| Compound | Symmetry | System | Theory | Remark | Result | measured |
|---|---|---|---|---|---|---|
| SrCuAs | P6₃/mmc, no. 194 | point defect Pd_{Cu}, 1/8 substitution | r²SCAN | - | lattice constant a 4.247 Å; lattice constant c 8.639 Å; mean distance from the doped site to its 3 nearest neighbours 2.520 Å; change in volume per atom 0.849 % | - |
| Ni7Li4Cu | Pm | - | GGA-PBEsol | - | formation energy 0.0 eV/atom | - |
| RbTlIn2I3Cl | Pm | - | GGA-PBEsol | - | transverse speed of sound in a polycrystal 1.013 km/s; elastic Debye temperature 98.94 K | - |
| Fe3SnC | Pm-3m | - | r²SCAN | - | density of states within about 0.4 eV of the Fermi level 0.806 states/eV per atom | - |
| Rh2PtCuAl8 | C222 | Pd substituting for Cu, 1 in 4 | HSE | doubtful: it includes the strain energy of another functional's geometry | substitution energy -1.5 eV | - |
| ScBr₃ | R3̄, no. 148 | nanosheet, 2 monolayers | rVV10 | - | cleavage energy 0.3 J/m2 | - |
| Ba₂Mg₄GaSn₃ | P4̄m2, no. 115 | neutral point defect V_{Mg} (site 3 of 3), supercell size: 30 atoms, reference: pure elements | HSE | doubtful: it includes the strain energy of another functional's geometry | formation energy 1.2 eV | - |
| FeGeOSe | Pca2₁, no. 29 | nanosheet, 1L | PBEsol+DMFT | not the ground state | largest lasting moment of a d shell in the paramagnet 3.806 μB; largest instantaneous moment of a d shell 3.836 μB | - |
| Ba₃MoO₆(010) surface | C2/m, no. 12 | thickness t = 6.0 Å | HISS | - | calculated smallest direct gap 4.141 eV | - |
| Sn₃Si₂ | Cm, no. 8 | neutral point defect V_{Si} (site 2 of 4), 30-atom simulation cell, Si-rich chemical potentials | r²SCAN | - | formation energy 1.8 eV | - |
| Cs₂LiTlCl₆ | Fm3̄m, no. 225 | point defect Na_{Li}, 1/4 substitution | HSE | - | calculated widest gap near the Fermi level 3.373 eV; calculated gap between filled and empty levels 2.917 eV | - |
| MgIrPtZn | F4̄3m, no. 216 | - | HSEsol | - | density of states within about 0.4 eV of the Fermi level 0.232 states/eV per atom | - |
| SrLaAu₃(010) surface | Cmcm, no. 63 | thickness t = 14.3 Å | HSE | - | calculated band gap 0.0 eV | - |
| anti-bixbyite Mg₃N₂ | - | - | EV93 | - | calculated widest gap near the Fermi level 1.766 eV; calculated gap between filled and empty levels 1.766 eV | band gap = 2.8 eV |
| spinel ZnGa₂O₄ | Fd3̄m, no. 227 | point defect Bi_{Zn}, 1/4 substitution | GGA-PBEsol | - | substitution energy 3.9 eV | - |
| hexagonal La₂O₂S(112̄0) surface | - | thickness t = 8.0 Å | r²SCAN | - | electron affinity 1.5 eV | - |
| In₄NP₃ | P3m1, no. 156 | neutral point defect V_{P} (site 1 of 3), 32 atoms per supercell | optB88-vdW | - | calculated gap between filled and empty levels 0.000 eV | - |
| Ta₂NbW₂Mo₄(100) surface | C2/m, no. 12 | thickness t = 19.3 Å | PET-OMat-S (machine-learned potential) | - | surface energy 3.1 J/m2 | - |
| V₂WFe | Fm3̄m, no. 225 | - | HSE12 | - | density of states within about 0.2 eV of the Fermi level 0.174 states/eV per atom; mean Fermi velocity 3.801 10⁵ m/s | - |
| NbWMo₂(100) surface | Immm, no. 71 | thickness t = 7.9 Å | GGA-PBEsol | - | work function 4.0 eV | - |
| MgCd₃HgSeTe₄ | P1, no. 1 | - | HSE | - | calculated band gap 1.5 eV | - |
| LaRu₂Sb₂ | Cmme, no. 67 | point defect Mn_{Ru} (5-fold site), 1/12 substitution | r²SCAN | - | density of states within about 0.4 eV of the Fermi level 0.578 states/eV per atom; spin polarisation near the Fermi level -6.26 %; net spin moment of the cell 3.853 μB; largest spin moment on one atom 3.754 μB | - |
| Na₂Te₃Mo₃O₁₆ | C2, no. 5 | - | DD-RSH-CAM | - | calculated widest gap near the Fermi level 4.874 eV; calculated gap between filled and empty levels 4.874 eV | band gap = 2.95 eV |
| D024 TiPd₃ | P6₃/mmc, no. 194 | point defect Au_{Pd} (site 1 of 2), with 2.78% gold | r²SCAN | - | density of states within about 0.4 eV of the Fermi level 0.513 states/eV per atom | - |
| Sn₃Pt₂S₈Se₂ | P3m1, no. 156 | neutral point defect V_{S} (site 3 of 8), 60 atoms per supercell | r²SCAN+rVV10 | - | calculated widest gap near the Fermi level 0.546 eV; calculated gap between filled and empty levels 0.546 eV | - |
| RhIrAl4 | P4/mmm | Mn substituting for Rh, 1 in 4 | GGA-PBEsol | - | substitution energy 1.4 eV | - |
| LaVNiP2 | I-4m2 | - | GGA-PBEsol | - | transverse speed of sound in a polycrystal 2.884 km/s; elastic Debye temperature 375.8 K | - |
| Ru₄FeIr₄(110) surface | I4/mmm, no. 139 | thickness t = 11.3 Å | GGA-PBEsol | - | density of states within about 0.2 eV of the Fermi level 1.179 states/eV per atom; spin polarisation near the Fermi level -4.34 %; largest spin moment on one atom 1.985 μB | - |
| Cd4HgS4Te | Cm | (010) surface, 6.3 Å film | HSE | - | surface energy 0.3 J/m2 | - |
| Li₂SrSnSe₄ | I4̄2m, no. 121 | point defect Na_{Li}, 1/8 substitution | HSE | doubtful: it includes the strain energy of another functional's geometry | substitution energy 0.4 eV | - |
| HfVMn₄ | F4̄3m, no. 216 | neutral point defect Vac_{V}, 24 atoms per supercell | GGA-PBEsol | - | density of states within about 0.4 eV of the Fermi level 1.415 states/eV per atom; spin polarisation near the Fermi level 7.64 %; net spin moment of the cell 4.657 μB; largest spin moment on one atom 0.374 μB | - |
| Zn₃SSe₂ | Cm, no. 8 | point defect Te_{Se} (site 1 of 4), 1/12 substitution | MACE-MPA-0 (machine-learned potential) | - | substitution energy 0.7 eV | - |